1. WS$_{2}$, 2D form: HSEsol ionization potential 6.23 eV
2. InGaPSb (11$\bar{2}$0) (space group R3m, rhombohedral), film thickness 4.2 Å: LDA E$_{vac}$ − E$_{CBM}$ 3.97 eV
3. Pt$_{2}$Ga$_{3}$ (space group P$\bar{3}$m1, trigonal), Au dopant on a Pt site (AuPt), 1 of 12 replaced: PBEsol near-Fermi-level density of states (DOS, window half-width ≈ 0.4 eV) 0.222 states/eV per atom
4. 3R-NbS2 (space group R3m), Cl substituting for S (site 1 of 2), 4.17% Cl: PBE (remark: doubtful) near-Fermi-level density of states (DOS, window half-width ≈ 0.4 eV) 0.630 states/eV per atom
5. SrBi2O4 (space group C2/m), sheet, 2 layers: PBE+D3(BJ) ionization potential 4.60 eV
6. AgCuO (space group Cmme, orthorhombic), Ni dopant on an Ag site (NiAg), 1 of 8 replaced: PBE cell parameter a 5.961 Å, unit-cell parameter b 7.342 Å, lattice parameter c 4.295 Å, average distance from the dopant site to its 2 nearest neighbors 1.837 Å, ΔV$_{atom}$/V$_{atom}$ -2.270 %
7. BeZn$_{4}$Se$_{5}$ (space group I$\bar{4}$m2, tetragonal): PBE elastic constant C$_{13}$ 47.46 GPa, elastic constant C$_{33}$ 89.17 GPa, elastic constant C$_{44}$ 39.80 GPa, isotropic Poisson ratio (VRH) 0.285, polycrystalline longitudinal sound velocity 4.522 km/s, shear sound speed (polycrystalline) 2.478 km/s
8. Sb$_{2}$NbAsO$_{10}$ (space group Amm2, orthorhombic): LDA calculated bandgap energy 1.17 eV
9. Al$_{2}$NP (11$\bar{2}$0) (space group R3m, rhombohedral), film thickness 8.6 Å: r2SCAN (remark: doubtful: it includes the strain energy of another functional's geometry) surface energy 0.52 J m-2
10. NiAl, (110) thin film, ~8 Å thick: PBE near-Fermi-level density of states (DOS, window half-width ≈ 0.2 eV) 0.529 states/eV per atom
11. CsCdBr$_{3}$ (space group P6$_{3}$/mmc, hexagonal): PET-MAD-S 1.6 (machine-learned potential) heat of formation -1.62 eV per atom [lab value: formation enthalpy = -743 kJ/mol (powder, 298.1 K, solution calorimetry)]
12. InGaNAs (space group R3m): PBEsol near-Fermi-level density of states (DOS, window half-width ≈ 0.2 eV) 0.311 states/eV per atom
13. LaCu3Pt2 (space group P6/mmm): PET-OMat-S (machine-learned potential) V/N 17.2 Å^3/atom
14. BiSb3Te6, neutral Sb vacancy (site 2 of 3) in a sheet, 20-atom cell: LDA (remark: doubtful: the moment doesn't fit the electron count, so bands are partly filled on this k-mesh) net spin magnetisation per cell 0.778 μ_B, maximum spin magnetic moment on a single atom 0.101 μ_B
15. MoN (space group P63/mmc), (11-20) surface, 5.6 Å film: LDA calculated bandgap energy 0.00 eV [lab value: bulk MoN (hexagonal, ordered, P63mc): band gap = 0 eV (a metal, no gap)]
16. In$_{4}$GaAs$_{2}$Bi$_{3}$ (100) (space group I$\bar{4}$m2, tetragonal), film thickness 4.6 Å: LDA ionization potential 4.52 eV